According to AM05, NbVN₂ (space group Pmm2) (2 + 2 superlattice) has a volume per atom of 9.5 Å³/atom.
At the r2SCAN meta-GGA level, YSc₂GaN₄ (space group Cmmm) (-0.8% biaxial strain in the (001) plane) shows a volume per atom of 11.6 Å³/atom.
At the r2SCAN meta-GGA level, TiCo₄Ag₃ (space group I4/mmm) (remark: doubtful) shows a volume per atom of 14.0 Å³/atom.
At the DFT (PBEsol) level, Zn₃Pt₆CoNi₂ (space group C2/m) shows a volume per atom of 13.4 Å³/atom.
According to r2SCAN meta-GGA, CsAuSe₃ (space group C2/c) has a volume per atom of 33.0 Å³/atom. As measured, it has a volume of 31.67 Å³/atom (diffraction).
According to PET-OMAD-S (machine-learned potential), AgAuAl₂Se₄ (space group I4̄) has a volume per atom of 24.0 Å³/atom.
At the SevenNet-l3i5 (machine-learned potential) level, GaPV₂O₈ (space group C2/m) shows a volume per atom of 11.3 Å³/atom.
According to GFN1-xTB (tight binding), ordered W₀.₂₅Mo₀.₇₅Se₂ (space group P6̄m2) (-0.75% uniaxial strain along [11-20]) (remark: doubtful: it relaxed to a cell whose proportions differ from the given one's by over 8%) has a volume per atom of 19.6 Å³/atom.
According to PET-MAD-S 1.6 (machine-learned potential), ordered ZnS₀.₆₂₅Te₀.₃₇₅ (space group P3m1) has a volume per atom of 22.8 Å³/atom.
At the DFT-LDA level, Ni2Si (space group Fm-3m) shows a volume per atom of 11.7 Å³/atom. Experimentally, Ni2Si (P63/mmc) has a volume of 10.51 Å³/atom (diffraction).
At the r2SCAN meta-GGA level, zinc-blende BeSe (space group F-43m) shows a volume per atom of 17.2 Å³/atom.
According to PET-OMAD-S (machine-learned potential), ordered Sc₀.₅Al₀.₅N (space group R3m) has a volume per atom of 12.3 Å³/atom.
According to GFN1-xTB (tight binding), ordered Si₀.₅Ge₀.₂₅Sn₀.₂₅ (space group R3m) (+2.4% biaxial strain in the (0001) plane) has a volume per atom of 25.4 Å³/atom.
At the WC level, ReFe₂Ni (space group P4/mmm) (at 2.5 GPa) (remark: doubtful: it relaxed to a cell whose proportions differ from the given one's by over 8%) shows a volume per atom of 11.2 Å³/atom.
At the DFT-LDA level, Ca₂RuZn₆ (space group P3̄m1) shows a volume per atom of 16.8 Å³/atom.
At the DFT (PBEsol) level, Ta₃W₂Co (space group P4/mmm) shows a volume per atom of 15.7 Å³/atom.
According to r2SCAN meta-GGA, Ag₂ZrSeTe₂ (space group Cmc2₁) has a volume per atom of 26.4 Å³/atom.
According to PBEsol+D3(BJ), gallium(III) selenide (space group I4₁md) (+2.4% biaxial strain in the (001) plane) has a volume per atom of 27.1 Å³/atom. In experiments on unstrained Ga2Se3 (Cc), the volume is 24.56 Å³/atom (diffraction).
At the PET-OMat-S (machine-learned potential) level, Na2AgCuSe2 (space group P-6m2) shows a volume per atom of 22.1 Å³/atom.
According to PET-MAD-S 1.6 (machine-learned potential), indium vanadate (space group Cmcm) has a volume per atom of 13.6 Å³/atom. Experiment gives it a volume of 13.53 Å³/atom (diffraction).
According to HSE06 hybrid DFT, Na2MnSnS4 (space group I-4) (+2% biaxial strain in the (001) plane) has a volume per atom of 25.9 Å³/atom.
According to CHGNet 0.3.0 (machine-learned potential), A15 V₃Sn (-0.5% biaxial strain in the (001) plane) has a volume per atom of 15.3 Å³/atom. In experiments on unstrained V3Sn (Pm-3n), the volume is 14.99 Å³/atom (diffraction).
According to r2SCAN+rVV10, MnFe₂ZnN (space group P4/mmm) has a volume per atom of 11.3 Å³/atom.
According to PET-OMat-S (machine-learned potential), Ti₂Ru₃P₂ (space group R3m) has a volume per atom of 14.4 Å³/atom.
At the PET-OMat-S (machine-learned potential) level, Cs₄BaSr₃Bi₄ (space group I4̄2m) (+0.8% biaxial strain in the (001) plane) shows a volume per atom of 53.5 Å³/atom.
At the SevenNet-l3i5 (machine-learned potential) level, Ca₂Ga₂O₅ (space group Fmmm) shows a volume per atom of 12.7 Å³/atom.
According to PET-OMat-S+D3(BJ) (machine-learned potential), Cu₂ZrCl₆ (space group R3̄) has a volume per atom of 22.4 Å³/atom.
At the r2SCAN meta-GGA level, KNa3Se2 (space group P-4m2) shows a volume per atom of 29.0 Å³/atom.
At the DFT (PBEsol) level, SnGePAs (space group R3m) shows a volume per atom of 24.2 Å³/atom.
According to r2SCAN meta-GGA, NbAlC (space group P4/nmm) has a volume per atom of 13.1 Å³/atom.
At the HSE06 hybrid DFT level, MgCu₄Zn₂Ga (space group P4/mmm) shows a volume per atom of 13.7 Å³/atom.
According to OFR2, BeZn₃Te₄ (space group P4̄3m) has a volume per atom of 26.4 Å³/atom.